| Compound | Symmetry | Case | Method | Remark | Result | lab value |
|---|---|---|---|---|---|---|
| Bi3As5 | R3m | - | MS2 | - | calculated HOMO-LUMO energy gap ΔEHL 0.000 eV | - |
| Ga2PSb | R3m | - | DFT-PBE | - | calculated HOMO-LUMO energy gap ΔEHL 0.000 eV | - |
| rock-salt calcium selenide(110) slab | Fm-3m | 6.3 Å film | DFT-PBEsol | - | electron affinity χ 2.82 eV | CaSe (Fm-3m): electron affinity = 2.32 eV (temperature dependence of conductivity and thermionic emission) |
| Sn2CuCo(10-10) slab | P-3m1 | 6.9 Å film | DFT-PBE | - | electronic density of states near the Fermi level (within about 0.2 eV) 0.655 states/eV per atom | - |
| Zn2SSe | P63mc | P substituting for S, 25% P | DFT-PBEsol | - | a 3.867 Å; unit cell dimension c 12.85 Å; average nearest-neighbor distance at the 4-coordinate dopant site 2.354 Å; per-atom volume change ΔV/V0 0.070 % | - |
| Si4Sn3Ge | P-43m | Sb_Sn, 16.7% Sb | DFT-PBEsol | - | electronic density of states near the Fermi level (within about 0.4 eV) 0.252 states/eV per atom | - |
| In2GaAl2As5 | R3m | (11-20) surface, 6.3 Å film | DFT (LDA) | - | electron affinity χ 4.79 eV | - |
| Hg7S2Te5 | Cm | - | MACE-MPA-0+D3(BJ) (machine-learned potential) | - | bulk modulus B 39 GPa | - |
| ZB gallium arsenide(110) slab | - | 8.2 Å film | HSE06@PBE | - | electron affinity χ 3.66 eV | electron affinity = 4.07 eV (single crystal, (110) face, photoelectric threshold minus gap) |
| Ge3Si3N8 | Pm | C_N (site 1 of 8), 6.25% C | DFT-PBEsol | - | total spin moment per cell 1 μB; maximum local spin moment 0.230 μB | - |
| InGaN2 | Cm | - | r²SCAN+D3(BJ)-ATM | - | calculated minimum direct band gap 0.830 eV | In0.5Ga0.5N (alloy, wurtzite, P63mc): band gap = 1.75 eV (film, 295 K, optical absorption) |
| SnSi2CGe2(100) slab | Imm2 | 3.6 Å film | DFT (LDA) | - | electron affinity χ 4.06 eV | - |
| ZnSnAsSb | R3m | (11-20) surface, 4.3 Å film | r²SCAN+SOC | - | calculated minimum direct band gap 1.088 eV | - |
| MoTi3N2(010) slab | Imm2 | 8.3 Å film | DFT-PBEsol | - | vacuum work function 3.64 eV | - |
| CoPtSi2 | Pmn21 | - | PW91 | doubtful: it includes the strain energy of another functional's geometry | heat of formation -0.52 eV/atom | - |
| rutile SnO2 | P42/mnm | (100) surface, 7.2 Å film | PW91 | - | surface formation energy 1.09 J/m2 | - |
| BiSnSbTe4 | R-3m | - | r²SCAN+rVV10 | - | electron effective mass 0.16 mₑ | - |
| BaAl2Si2 | Pnma | - | DFT-PBE | - | a 10.13 Å; cell parameter along the b axis 4.264 Å; unit cell dimension c 10.94 Å; density 3.478 g/cc; avg. NN distance rNN 2.690 Å; minimum interatomic distance 2.524 Å | a = 10.074, b = 4.226, c = 10.865 Å (10 K, diffraction, on the paper's own axes) |
| Mo2S3Se | P3m1 | - | DFT-HSE06 | - | calculated width of the largest electronic gap close to EF 1.244 eV; calculated HOMO-LUMO energy gap ΔEHL 1.244 eV | Mo2S3Se (alloy, P63/mmc): optical gap = 1.79 eV (1 layer, photoluminescence) |
| GaAlSc3YN6 | C2 | - | MACE-MPA-0 (machine-learned potential) | - | G_VRH 54.50 GPa; aggregate Young's modulus Y (VRH) 141.1 GPa; Γ-point frequency of the computational cell's topmost phonon branch 623.5 cm-1; ΔE_mix vs. C2 YSc4GaN6 and C2 YAl4GaN6 33.72 meV atom⁻¹ | - |
| Au2Cu2In3Sn | P3m1 | - | LAK | - | electronic density of states near the Fermi level (within about 0.4 eV) 0.362 states/eV per atom | - |
| tin antimonide (SnSb) | - | (100)-oriented film, about 9 Å thick, with Ge for the outermost Sn | DFT (LDA) | - | vacuum work function 4.54 eV | - |
| Na2BrCl | P4/mmm | - | PET-OMat-S (machine-learned potential) | - | θD from elastic constants 247.7 K | - |
| InNi2Zr2(100) slab | P4/mbm | 3.6 Å film | DFT-PBE | - | surface formation energy 1.80 J/m2 | - |